According to HSE06@PBE, the ferroelectric LiTaO3 (11-20) surface (space group #161) (10.3-Å-thick slab) has a calculated band gap of 5.31 eV. Experiment gives bulk LiTaO3 (R3c) a band gap of 4.7 eV.

According to hybrid DFT (HSE06), the YAlO3 (11-20) surface (space group #167) (10.5-Å-thick slab) has a calculated band gap of 5.67 eV.

According to DFT (LDA), zinc-blende CuCl (space group F-43m) has a calculated band gap of 0.63 eV. Measurements on it find a band gap of 3.4 eV (sphalerite, 4.2 K, direct).

At the r2SCAN+rVV10 level, a 2D sheet of PdNb2S6 (space group #12) (2 layers thick) shows a calculated band gap of 0.00 eV.

At the HSE06@PBE level, Ge3Si (space group R3m) shows a calculated band gap of 0.93 eV.

At the DFT-PBEsol level, the Cd2ZnSe3 (100) surface (space group #119) (8.5-Å-thick slab) shows a calculated band gap of 1.36 eV. In experiments on bulk Cd2ZnSe3 (alloy, P63mc), the band gap is 1.99 eV (295 K, photoluminescence).

At the hybrid DFT (HSE06) level, the TiO2 (10-11) surface (space group #152) (7.8-Å-thick slab) shows a calculated band gap of 4.89 eV. When bulk TiO2 (phase not stated) is measured, the band gap is 3.22 eV.

At the DFT-PBE level, BTaO4 (space group #141) shows a calculated band gap of 3.36 eV.